* Ga3BP4 in No. 115: PET-OMAD-S (machine-learned potential) bulk modulus 97 GPa
* Sr2Ru4GaGeAs2 in No. 38: PET-OMat-S (machine-learned potential) bulk modulus 73 GPa
* Nb-Cu compound NbCu3 in No. 123: BEEF-vdW bulk modulus 134 GPa
* cesium cadmium phosphide (CsCdP) in No. 129: GGA-PBEsol bulk modulus 22 GPa
* mercury beryllium sulfide (HgBe4S5) in No. 119: PET-MAD-S 1.6+D3(BJ) (machine-learned potential) bulk modulus 90 GPa
* Be2Hg2Se3S in No. 6: GGA-PBEsol bulk modulus 65 GPa
* tantalum niobium molybdenum phosphide (Ta2NbMoP4) in No. 156: PET-MAD-S 1.6 (machine-learned potential) bulk modulus 172 GPa
* magnesium scandium nitride (Mg2Sc6N) in No. 225: DFT-LDA bulk modulus 70 GPa
* Ga5Al3TeSe7 in No. 156: HSE06+D3(BJ) bulk modulus 36 GPa
* Co-Ni-Cu compound CoNiCu10 in No. 12: GGA-PBEsol bulk modulus 177 GPa
* magnesium cadmium zinc sulfide (Mg3Cd2ZnS6) in No. 156: PET-OMat-S+D3(BJ) (machine-learned potential) bulk modulus 61 GPa
* rock-salt zinc(II) oxide in No. 225: PET-OMAD-S (machine-learned potential) bulk modulus 172 GPa [measured: bulk modulus = 202.5 GPa (powder, 300 K, high-pressure X-ray diffraction)]
* In3Ga2P2Sb3 in R3m: GGA-PBEsol bulk modulus 52 GPa
* rubidium cesium calcium hydride (RbCsCaH4) in No. 107: GGA-PBEsol bulk modulus 18 GPa
* cadmium lanthanum nitride (CdLa2N2) in No. 139: PET-MAD-S 1.6 (machine-learned potential) (remark: doubtful: it relaxed to a cell whose proportions differ from the given one's by over 8%) bulk modulus 67 GPa
* titanium chromium carbide (TiCrC2) in No. 160: SevenNet-0 (machine-learned potential) bulk modulus 259 GPa